Computed values

rigid-ion Morse (force field) run on ZnSc2O4 spinel, (001) in-plane biaxial strain of -1% finished: mean atomic volume = 12 A^3/atom
GGA-PBE run on InGaBSb3 (Cm), +1% uniaxial strain along [010] finished: mean atomic volume = 28 A^3/atom
GGA-PBE run on tetragonal B12PbSn (P4/mmm), under an applied pressure of 3 GPa finished: mean atomic volume = 10 A^3/atom
r2SCAN meta-GGA run on cubic LiPd2As (Fm-3m) finished: mean atomic volume = 14 A^3/atom
CHGNet 0.3.0 (machine-learned potential) run on rhombohedral MgZnO2 (R-3m), (0001) in-plane biaxial strain of -1.2% finished: mean atomic volume = 10 A^3/atom
GGA-PBE run on trigonal PbVGe2 (P3m1) (remark: doubtful) finished: mean atomic volume = 24 A^3/atom
PET-OMAD-S (machine-learned potential) run on matlockite (PbFCl) (P4/nmm), under an applied pressure of 2 GPa finished: mean atomic volume = 19 A^3/atom; vs expt.: PbFCl (P4/nmm) at ambient pressure: volume 20.40 Å³/atom (diffraction)
PBE+U run on cubic Gd4NiGa12 (Im-3m) finished: mean atomic volume = 19 A^3/atom